First-principles data

Mg-Pd-Cu compound MgPd$_2$Cu (space group P4/mmm); PBEsol; atomic volume 14.0 A^3/atom
Mn$_2$As$_3$P$_5$ (space group P1); HSE06; electron effective mass m* 0.58 m_0
ZnSr$_2$O$_2$Cl$_2$ (space group C2/m); r2SCAN+D3(BJ)-ATM; electron effective mass m* 0.44 m_0
Heusler SnRh$_2$Mn (space group Fm$\bar{3}$m); optPBE-vdW; heat of formation -0.38 eV atom⁻¹
sulfur trioxide (space group P2$_1$/c), +3% biaxial strain parallel to (010); r2SCAN+rVV10; atomic volume 13.4 A^3/atom; vs experiment: unstrained SO3 (P21/c): volume 13.78 Å³/atom (diffraction)
La-Y-Ga-Zn compound LaYGa$_2$Zn$_2$ (space group P$\bar{3}$m1); PET-OMat-S (machine-learned potential); heat of formation -0.58 eV atom⁻¹
SrPdO3 (space group C2/m), -1% biaxial strain in the (010) plane; LDA; atomic volume 12.7 A^3/atom
PtGeS (space group P2$_1$3); PET-MAD-S 1.6 (machine-learned potential); Hill-averaged Poisson ratio 0.273; speed of sound (longitudinal, polycrystalline) 5.060 km/s; v$_t$ (polycrystal) 2.828 km/s; elastic-constant Debye temperature T$_D$ 362.6 K
potassium actinium lanthanum oxide K$_2$AcLaO$_4$ (space group P2/m); PBEsol; heat of formation -2.63 eV atom⁻¹
Sr2Ca4TeS5 (space group C2); PBEsol; atomic volume 25.2 A^3/atom
bismuth monotelluride (space group Fm$\bar{3}$m); TM; DOS near E$_F$ (about ±0.2 eV) 0.814 states/eV per atom; average electron speed at the Fermi level 11.62 10⁵ m/s
Ta-Au compound Ta$_5$Au (space group Cmmm); HSE06; theoretical E$_{gap}$ 0.00 eV